First-principles data

With GGA-PBEsol, we obtain for cubic CrPrS3 in Pm-3m, cubic a theoretical E_gap of 0.00 eV.
Calculations on trigonal Ti2V2S7Se in P3m1, trigonal with PBE+D3(BJ) yield a net magnetic moment μ of 0.11 μ_B/atom.
With r2SCAN meta-GGA, we obtain for hexagonal Au3AlTh2 in P-6m2, hexagonal an E_form of -0.69 eV per atom.
With HSE06 hybrid DFT, we obtain for CuSbCl4 in P2/m a theoretical smallest direct gap of 1.771 eV.
With PBE+U, we obtain for tetragonal CoSrF4 in I4/mcm, tetragonal a largest on-site spin moment of 2.790 μB.
With MACE-MPA-0 (machine-learned potential), we obtain for Pb2SnTiO6 in P4/mmm a volume per atom of 13.2 Å³ per atom.
Calculations on monoclinic ZrGeSi2O8 in C2/m, monoclinic (under 6 GPa pressure) with MS2 yield a harmonic mean of the directional hole effective masses of 1.477 mₑ.
Calculations on monoclinic Al2GaBP4 in Pm, monoclinic (-2% equibiaxial strain in (001)) with GGA-PBE yield a theoretical smallest direct gap of 0.938 eV.
Calculations on an ultrathin sheet of MoS2 with WC yield an electron affinity χ of 4.16 eV.
With GGA-PBE, we obtain for orthorhombic Nb2Ta2C2TeS in Pmm2, orthorhombic (+3% [010] uniaxial strain) an a-axis length of 3.100 Å, a b of 3.332 Å, a c of 11.69 Å, a volumetric mass density of 10.06 g cm⁻³, a mean NN distance of 2.396 Å and a minimum first-shell distance around C of 2.244 Å.
With GGA-PBE, we obtain for eskolaite (Cr2O3) (+1% equibiaxial strain in (11-20)) a largest on-site spin moment of 2.823 μB. Experimentally, unstrained Cr2O3 (corundum, R-3c) has an ordered moment of 2.8 μB (for Cr, neutron diffraction).
With rSCAN, we obtain for rock-salt NbC a density of electronic states g(E) within roughly 0.2 eV on either side of the Fermi level of 0.361 states/eV per atom and a mean Fermi velocity ⟨v_F⟩ of 8.275 10⁵ m/s.
Calculations on orthorhombic BiPdCoAs in Pmm2, orthorhombic with SevenNet-l3i5 (machine-learned potential) (remark: without LO-TO splitting) yield a highest phonon wavenumber at q = 0 (without LO–TO splitting) of 306 1/cm.
With GGA-PBE, we obtain for In4As3P in P-43m a lowest q = 0 optical phonon frequency ν_opt (minus sign if imaginary) of 51.09 1/cm.
With PET-OMat-S (machine-learned potential), we obtain for ilmenite-type MgGeO3 in R-3 a volume per atom of 10.1 Å³ per atom. Experimentally, MgGeO3 (R-3) has a volume of 9.67 Å³/atom (diffraction).
With LAK, we obtain for trigonal InAg3 in P-3m1, trigonal (-2.4% equibiaxial strain in (0001)) an E_strained − E_unstrained of 7.644 meV/atom and an avg. in-plane stress (+ = tension) of -2.700 GPa.
With r2SCAN meta-GGA, we obtain for an ultrathin sheet of Ga2SeTe2 an electron work function of 5.31 eV.
With GGA-PBEsol, we obtain for an ultrathin sheet of Fe2SbPSe6 (in-plane ε_xx = ε_yy = +6%) (remark: doubtful) an electron work function of 4.67 eV.
Calculations on tetragonal Sn2Pb2Se3S in I4/mmm, tetragonal with r2SCAN meta-GGA yield an E_form of -0.54 eV per atom.
With vdW-DF-C09, we obtain for scacchite (MnCl2) (remark: not the ground state) an elastic tensor component C44 of 9.00 GPa, a largest on-site spin moment of 4.601 μB and a Poisson's ratio from the Hill-averaged bulk and shear moduli of 0.290.
Calculations on tetragonal HfTiCN in P4/mmm, tetragonal (-2.4% equibiaxial strain in (100)) with LAK yield a density of electronic states g(E) within roughly 0.2 eV on either side of the Fermi level of 0.271 states/eV per atom and a mean Fermi velocity ⟨v_F⟩ of 7.173 10⁵ m/s.
With DFT-LDA, we obtain for orthorhombic GeSc2SeTe3 in Imm2, orthorhombic a volume per atom of 25.7 Å³ per atom.
Calculations on V2AlC MAX phase in P63/mmc with r2SCAN meta-GGA yield a volume per atom of 11.9 Å³ per atom.
Calculations on orthorhombic GeSi3O8 in Cmmm, orthorhombic with GGA-PBEsol yield a volumetric mass density of 4.784 g cm⁻³ and a mean NN distance of 1.781 Å.